Computed values

## HfZrO4 [R-3m], at 6 GPa
PET-OMat-S (machine-learned potential) results
average volume per atom: 10.8 A^3/atom

## ScGeSbTe₄ [No. 3]
PET-OMat-S (machine-learned potential) results
average volume per atom: 31.5 A^3/atom

## calcite-type FeBO₃, spin polarization neglected
DFT (PBEsol) results
average volume per atom: 7.8 A^3/atom
lab value: FeBO3 (R-3c): volume 8.95 Å³/atom (diffraction)

## TiVCN [P4/mmm], +2% uniaxial strain along [001]
DFT (PBEsol) results
average volume per atom: 9.2 A^3/atom

## BaPtBi [P213]
DFT (PBEsol) results
average volume per atom: 31.5 A^3/atom

## BaCaHf₂O₆ [No. 225]
DFT-LDA results
average volume per atom: 13.6 A^3/atom

## SiSe2 [P3121], -1% biaxial strain in the (0001) plane
RPBE results
average volume per atom: 27.9 A^3/atom
lab value: unstrained SiSe2 (Ibam): volume 28.25 Å³/atom (diffraction)

## CaZrO₃ [No. 156], (0001) in-plane biaxial strain of +1%
DFT (PBE) results
average volume per atom: 13.0 A^3/atom
lab value: unstrained CaZrO3 (Pm-3m): volume 12.99 Å³/atom (diffraction)

## La₃Mn₃Sn₄ [No. 43]
DFT (PBE) results
average volume per atom: 26.0 A^3/atom

## CdZn₅S₆ [No. 156], external pressure of 1 GPa
PBE+D3(BJ) results
average volume per atom: 19.9 A^3/atom

## PbSi₆C₇ [No. 160]
DFT (PBEsol) results
average volume per atom: 11.3 A^3/atom

## InGaAl₂O₆ [No. 146], uniaxial [0001] strain of -1%
PET-OMAD-S (machine-learned potential) results
average volume per atom: 9.8 A^3/atom